## rhombohedral SrNaSCl (R3m, No. 160)
LDA results
volume: 24.3 Å³ per atom

## Sr2AuP (R3m)
BLYP results
volume: 33.5 Å³ per atom

## monoclinic Ge2BiSbSe5 (Cm, No. 8)
SCAN results
volume: 26.8 Å³ per atom

## tetragonal Cd3Mg4O7 (I4/mmm, No. 139)
PET-OMAD-S (machine-learned potential) results
volume: 11.2 Å³ per atom

## trigonal TiSSe (P3m1, No. 156)
r2SCAN+D3(BJ) results
volume: 20.4 Å³ per atom

## CsKTe (F-43m)
r²SCAN results
volume: 53.8 Å³ per atom

## ferroelectric NaNO2
HSE06 results
volume: 13.5 Å³ per atom
experimental value: volume = 13.83 Å³/atom (diffraction)

## rhombohedral Mg2BaP2O8 (R-3, No. 148)
PET-OMat-S+D3(BJ) (machine-learned potential) results
volume: 12.2 Å³ per atom

## tetragonal Pd3W2Nb (P4/mmm, No. 123)
r2SCAN+SOC results
volume: 15.4 Å³ per atom

## cubic GaZnRhIr (F-43m, No. 216), +1.5% (110) biaxial strain
MACE-MPA-0 (machine-learned potential) results
volume: 14.1 Å³ per atom

## HfNbCSb (P63mc)
LDA results
volume: 16.0 Å³ per atom

## Ge3Si5 (R3m)
r²SCAN results
volume: 21.0 Å³ per atom